Simulation summary

| formula | symmetry | system | experiment | theory | remark | highest phonon wavenumber at q = 0 (without LO–TO splitting) [cm⁻¹] |
|---|---|---|---|---|---|---|
| AlGa$_3$In$_2$N$_6$ | Cm | - | - | SevenNet-l3i5 (machine-learned potential) | without LO-TO splitting | 686 |
| Cu$_8$SbAs$_3$ | Amm2 | - | - | PET-OMAD-S (machine-learned potential) | without LO-TO splitting | 236 |
| Al$_4$SbAs$_3$ | P$\bar{4}$3m | under biaxial strain of -0.75% in the (001) plane | - | GGA-PBE | without LO-TO splitting | 378 |
| NbTiCa$_2$O$_6$ | P4/mmm | - | - | MACE-MPA-0 (machine-learned potential) | without LO-TO splitting | 611 |
| scheelite-type thorium orthogermanate | - | - | - | GGA-PBEsol | without LO-TO splitting | 748 |
| AlZrB$_4$ | Pmmm | under biaxial strain of +2% in the (001) plane | - | PET-MAD-S 1.6 (machine-learned potential) | without LO-TO splitting | 890 |
| AlInN$_2$ | P3m1 | - | - | PET-OMAD-S (machine-learned potential) | without LO-TO splitting | 702 |
| ZnCd$_2$Te$_3$ | I$\bar{4}$m2 | -2% strain applied along the [001] axis | - | bond-order (force field) | without LO-TO splitting | 236 |
| Be$_5$HgTe$_6$ | Cm | - | - | GGA-PBEsol | without LO-TO splitting | 489 |
| KScNb2O6 | P4/mmm | - | - | GGA-PBEsol | without LO-TO splitting | 796 |
| In$_5$PAs$_2$Sb$_2$ | Imm2 | - | - | MACE-MPA-0+D3(BJ) (machine-learned potential) | without LO-TO splitting | 315 |
| AlGa$_3$In$_2$Sb$_6$ | P3m1 | - | - | r²SCAN | without LO-TO splitting | 316 |
| MgNi$_3$O$_4$ | Pm$\bar{3}$n | - | - | PET-OMat-S (machine-learned potential) | without LO-TO splitting | 624 |
| common salt (NaCl) | Fm$\bar{3}$m | lattice fixed to that of NaBr | NaCl (Fm-3m): highest zone-centre phonon 164 cm⁻¹ (film, far-infrared transmission) | PBE+D3(BJ) | doubtful; without LO-TO splitting | 134 |
| Ni$_2$Co$_3$Fe$_5$ | Cmmm | - | - | EAM (force field) | without LO-TO splitting | 297 |
| HfSSe | P-3m1 | at 8 GPa | - | PET-OMat-S+D3(BJ) (machine-learned potential) | without LO-TO splitting | 354 |
| B2 TiRu | Pm-3m | - | - | r²SCAN | without LO-TO splitting | 230 |
| bismuth vanadium tetraoxide (BiVO$_4$) | Cmmm | - | BiVO4 (monoclinic scheelite (clinobisvanite), C2/c): highest zone-centre phonon 826 cm⁻¹ (powder, Raman spectroscopy) | PET-OMAD-S (machine-learned potential) | without LO-TO splitting | 655 |
| SnSi$_3$C$_4$ | P$\bar{4}$3m | +1% equibiaxial strain in (111), other strain components zero | - | GGA-PBEsol | without LO-TO splitting | 766 |
| Nb$_4$TaN$_5$ | Amm2 | - | - | PET-OMat-S (machine-learned potential) | without LO-TO splitting | 569 |
| Sn4GeS3Te2 | R3m | - | - | PET-OMAD-S (machine-learned potential) | without LO-TO splitting | 215 |
| CuPt-ordered Ga$_2$PAs | - | under biaxial strain of +2% in the (0001) plane | - | MACE-MPA-0 (machine-learned potential) | without LO-TO splitting | 330 |
| ZnNiSe$_2$ | R$\bar{3}$m | under biaxial strain of -1.6% in the (0001) plane | - | GGA-PBE | without LO-TO splitting | 205 |
| lanthanum lutetium oxide (LaLuO$_3$) | P3m1 | +0.75% strain applied along the [11$\bar{2}$0] axis | - | GGA-PBEsol | without LO-TO splitting | 528 |